Crystal & Symmetry & Case & experimental value & Method & Computed band gap [eV] \\
\hline
AlB2N3 & Imm2 & - & - & HSEsol & 4.26 \\
GeC5 & P3m1 & (11-20) surface, 8.3 Å film & - & HSE03 & 0.98 \\
wurtzite zinc selenide(11-20) surface & - & 8.0 Å film & bulk ZnSe (wurtzite, P63mc): band gap = 2.8 eV (300 K, direct) & r²SCAN & 2.69 \\
baddeleyite-type NbNO(001) surface & P21/c, #14 & 10.3 Å film & NbNO (P21/c): band gap = 2.1 eV (film) & LDA & 1.53 \\